| Crystal | Symmetry | expt. | Method | Result |
|---|---|---|---|---|
| orthorhombic AuSiAs | No. 29 | - | HSE06 | calculated band gap 0.00 eV |
| NbSBr | R3m | - | DD-r2SCANH with spin-orbit coupling | calculated band gap 0.98 eV |
| CsMgBr3 | P63/mmc | - | r2SCAN | formation energy -1.90 eV/atom |
| tetragonal RhMgH | No. 123 | - | r2SCAN+rVV10 | formation energy -0.46 eV/atom |
| La2C3 | I4/mmm | La2C3 (I-43d): volume = 17.14 Å³/atom (diffraction) | r2SCAN+rVV10 | volume 16.8 Å³/atom |
| tetragonal AlCuLi2 | No. 129 | - | r2SCAN+rVV10 | density 3.02 g/cm³; cohesive energy 2.93 eV/atom; states at Fermi level 0.28 per eV per atom |
| KN3 | C2/m | - | HSE06 | calculated least direct gap 5.74 eV |
| orthorhombic Ir3Li | No. 44 | - | r2SCAN | resistivity at 300 K of a square wire 8 nm wide in r2SCAN 12.1 μΩ cm |
| monoclinic H3IO3·H2O | No. 4 | - | r2SCAN+D4 | density 2.73 g/cm³; energy above competing phases 75 meV/atom |
| monoclinic PbBa2O3 | No. 3 | - | r2SCAN with spin-orbit coupling | spin splitting at the valence edge in r2SCAN 56 meV; Rashba coefficient of the valence edge in r2SCAN 0.53 eV Å; share of the valence edge's spins on one axis in r2SCAN 95 %; overall share of the valence edge's spins on one axis in r2SCAN 95 %; spin splitting at the conduction edge in r2SCAN 112 meV |
| cubic ULi3O4 | No. 221 | - | r2SCAN+U | largest atomic moment 0.92 μB; magnetisation 0.00 T; lead of parallel spins over the best other order -13.4 meV per magnetic atom |
| rhombohedral Pd2Li3 | No. 166 | - | PBEsol | density 5.39 g/cm³; states at Fermi level 0.31 per eV per atom |